DFT (r2SCAN) run on ZnTe in F-43m, No. 216 finished: volume = 29 Å³ per atom; vs experiment: volume 28.22 Å³/atom (diffraction)
hybrid DFT (HSE06) run on PdGeS in Pca2_1, No. 29 finished: calculated least direct gap = 0.92 eV
r2SCAN+rVV10 run on ordered GeTe0.5Se0.5 in R3m, No. 160 finished: density = 5.81 g/cm³, energy above competing phases = 57 meV/atom, cohesive energy = 3.42 eV/atom
DFT (r2SCAN) run on LiMg2Tl5 in R-3m, No. 166 finished: magnetic moment = 0.0 μB per atom
G0W0@r2SCAN run on Hg2In4SeS7 in R3m, start: r²SCAN finished: least direct gap by G0W0 from r2SCAN = 1.40 eV, excess of the least direct gap over the band gap by G0W0 from r2SCAN = 0.11 eV
r2SCAN+rVV10 run on BaAuSF in Cmme, No. 67 finished: magnetic moment = 0.0 μB per atom
r2SCAN+rVV10 run on Ba5Zr5Ge2S19 in P21/m (remark: without LO-TO splitting) finished: highest zone-center phonon = 442 cm⁻¹
r2SCAN+rVV10 run on Cs2TeSeS in P2_1, No. 4 finished: density = 4.52 g/cm³, energy above competing phases = 3 meV/atom, cohesive energy = 3.01 eV/atom
hybrid DFT (HSE06) run on RbYbBr3 in Pnma, No. 62 finished: calculated least direct gap = 3.00 eV
r2SCAN, of the electrons alone, at long wavelengths run on K2NiF4-type Ca2GeO4 in I4/mmm finished: refractive index = 1.917, birefringence = 0.019
r2SCAN+rVV10 run on CaIn2 in P6_3/mmc, No. 194 finished: magnetic moment = 0.0 μB per atom
HSE06+D3 run on NaLiCO3 in P63/m finished: calculated least direct gap = 7.07 eV, density = 2.37 g/cm³